DFT results

Formula, Space group, Case, measured, Theory, Result
scheelite-type scandium vanadate, I4_1/a, (001) in-plane biaxial strain of -1.5%, "unstrained ScVO4 (I41/amd): optical gap = 3.49 eV (77 K, lowest band of the luminescence excitation spectrum)", HSE06, calculated min. direct gap 4.169 eV; E(ε) − E(0) 5.319 meV/atom; average in-plane stress (tensile positive) -5.618 GPa
CIN, R3m, -, -, HSE06+D3, calculated min. direct gap 5.850 eV